{"formula": "cubic TaC", "case": "at 7.5 GPa", "expt.": "TaC (Fm-3m) at ambient pressure: plasma energy 7.9 eV (fit to optical phase data)", "xc": "GGA-PBEsol", "DOS within ~0.2 eV of EF [states/eV per atom]": 0.307, "mean magnitude of the group velocity on the Fermi surface [10⁵ m/s]": 9.767, "free-carrier plasma energy averaged over all directions [eV]": 8.404, "mean ρ0 × λ over crystal directions [10⁻¹⁶ Ω m²]": 6.882}
{"formula": "Ti2TaNi2PdGe3", "sg": "Amm2", "xc": "rSCAN", "remark": "doubtful: the average over energy may be far from the value at the Fermi level itself, and can even change the other way", "DOS within ~0.2 eV of EF [states/eV per atom]": 0.472}
{"formula": "L12 PdCu3", "sg": "Pm-3m", "case": "+2% biaxial strain in the (001) plane", "xc": "r²SCAN", "DOS within ~0.2 eV of EF [states/eV per atom]": 0.344, "strain energy [meV/atom]": 3.922, "average in-plane stress (σxx + σyy)/2 (tensile > 0) [GPa]": 2.304}
{"formula": "Hf2Zr2C3P", "sg": "R-3m", "xc": "r²SCAN", "DOS within ~0.2 eV of EF [states/eV per atom]": 0.142}
{"formula": "Ru5Pt3", "sg": "P-6m2", "case": "+1.6% biaxial strain in the (0001) plane", "xc": "GGA-PBEsol", "DOS within ~0.2 eV of EF [states/eV per atom]": 1.138, "strain energy [meV/atom]": 12.24, "average in-plane stress (σxx + σyy)/2 (tensile > 0) [GPa]": 8.550}
{"formula": "LaY2", "sg": "P-6m2", "case": "-1.2% uniaxial strain along [11-20]", "xc": "GGA-PBEsol", "DOS within ~0.2 eV of EF [states/eV per atom]": 1.820, "strain energy [meV/atom]": 0.814, "uniaxial normal stress (compression negative) [GPa]": -0.606}
{"formula": "ordered In0.5Ga0.5As", "sg": "Pmmn", "xc": "r²SCAN", "DOS within ~0.2 eV of EF [states/eV per atom]": 0.511}
{"formula": "Ni3Sn4", "sg": "C2/m", "xc": "GGA-PBEsol", "DOS within ~0.2 eV of EF [states/eV per atom]": 0.397}
{"formula": "MnPtCo6", "sg": "P4/mmm", "xc": "revPBE", "remark": "not the ground state", "DOS within ~0.2 eV of EF [states/eV per atom]": 1.479, "spin polarization near EF [%]": -24.55, "maximum atom-resolved spin moment [μ_B]": 2.331}
{"formula": "ordered Ta0.6Nb0.4C", "sg": "C2/m", "xc": "SCAN", "DOS within ~0.2 eV of EF [states/eV per atom]": 0.321}
{"formula": "LiCu2", "sg": "P-3m1", "case": "on the lattice of LiAg2", "xc": "r²SCAN", "DOS within ~0.2 eV of EF [states/eV per atom]": 0.344, "mean magnitude of the group velocity on the Fermi surface [10⁵ m/s]": 9.320}
{"formula": "α-Zr", "sg": "P63/mmc", "xc": "revPBE", "DOS within ~0.2 eV of EF [states/eV per atom]": 1.017, "mean magnitude of the group velocity on the Fermi surface [10⁵ m/s]": 2.895}
{"formula": "ordered Sn0.125Si0.375Ge0.5", "sg": "R3m", "case": "-1.2% biaxial strain in the (10-10) plane", "xc": "LDA", "DOS within ~0.2 eV of EF [states/eV per atom]": 0.070, "strain energy [meV/atom]": 3.300, "average in-plane stress (σxx + σyy)/2 (tensile > 0) [GPa]": -1.904}
{"formula": "face-centered cubic Al", "xc": "WC", "DOS within ~0.2 eV of EF [states/eV per atom]": 0.411, "mean magnitude of the group velocity on the Fermi surface [10⁵ m/s]": 14.51}
{"formula": "rock-salt CoO", "sg": "Fm-3m", "expt.": "ordered moment 3.8 μB (rock salt, for Co)", "xc": "r2SCAN+rVV10", "remark": "not the ground state", "DOS within ~0.2 eV of EF [states/eV per atom]": 1.795, "mean magnitude of the group velocity on the Fermi surface [10⁵ m/s]": 0.895, "spin polarization near EF [%]": -99.25, "maximum atom-resolved spin moment [μ_B]": 2.689}
{"formula": "MnFeAlSb", "sg": "P21", "case": "-3% uniaxial strain along [001]", "xc": "GGA-PBE", "DOS within ~0.2 eV of EF [states/eV per atom]": 0.786, "spin polarization near EF [%]": -59.16, "maximum atom-resolved spin moment [μ_B]": 2.291, "strain energy [meV/atom]": 7.139, "uniaxial normal stress (compression negative) [GPa]": -5.241}